Crystal, Space group, System, Theory, Remark, Calculated E_gap [eV], lab value
tetragonal LaC2, I4/mmm, at 2 GPa, r²SCAN+D4, -, 0.0, "LaC2 (I4/mmm) at ambient pressure: band gap 0 eV (a metal, no gap)"
CaPbHf2O6, P4/mmm, -, DFT-PBEsol, -, 3.0, -
SrAg2O2, I41/amd, -, HSE06@PBE, -, 2.6, -
Hg6SeTe5, P3m1, on the lattice of Cd6SeTe5, DFT-PBEsol, -, 0.0, -
ordered Ge0.5Sn0.5S1.5Se0.5, P3m1, -, vdW-DF2, -, 0.0, -
InAlO3, P63/mmc, biaxially strained by +1.5% in the (0001) plane, HSE06@PBE, -, 3.8, -
ordered Ga0.5In0.5Bi, P3m1, -, HSE06+D3(BJ), -, 0.0, -
ordered HfS0.25Se1.75, P3m1, -, DFT (LDA), doubtful: the gap is so narrow that the bands may be crossed or inverted, 0.1, -
zinc-blende InP, F-43m, -3% biaxial strain in the (001) plane, RPBE, -, 0.5, "unstrained InP (zincblende, F-43m): band gap 1.34 eV (300 K, direct)"
ordered In0.5Ga0.5S0.5Te0.5, Pm, -, DFT-r2SCAN, -, 1.3, -
TiSiC2, R3m, -, rSCAN, -, 1.5, -
Sn6PAs3, R-3m, -, LDA (VWN), -, 0.0, -